DFT results

DFT (r2SCAN) predicts that AsTe [I4/mmm] (remark: without LO-TO splitting) has an ω_max(Γ) of 224 cm-1. GLLB-SC predicts that B4As3P [P-43m] has an electron effective mass m* of 0.30 m₀. DD-RSH-CAM predicts that InAlP2 [P-4m2] has a calculated energy gap of 2.28 eV. Experimentally, Al0.5In0.5P (alloy, F-43m) has a smallest direct gap of 2.61 eV (film, 6e+17 carriers per cm³, p-type cladding layer in laser structure, photoreflectance). SOGGA11 gives CaSr4S5 [I4/mmm] a volume per atom of 27.6 Å3/atom. HSEsol gives ZrTe2 [R-3m] (at 3 GPa) a density of states N(E) averaged over approximately E_F ± 0.2 eV of 0.205 states/eV per atom and a mean Fermi speed of 5.890 10⁵ m/s. hybrid DFT (HSE06) gives LaSeF [P63mc] a calculated energy gap of 3.57 eV. In experiments on LaSeF (P4/nmm), the band gap is 2.2 eV. DFT (r2SCAN) predicts that Ni2SrSiGe [Fmm2] has a density of 5.875 g/cm^3, an average distance from each atom to its closest neighbor of 2.491 Å, an average distance from Si to its 4 nearest neighbors of 2.285 Å and an average distance from Ge to its 4 nearest neighbors of 2.358 Å. r2SCAN+rVV10 predicts that TiCoAgCu [P4mm] (at 2 GPa) has a density of states N(E) averaged over approximately E_F ± 0.2 eV of 0.858 states/eV per atom and a mean Fermi speed of 2.373 10⁵ m/s.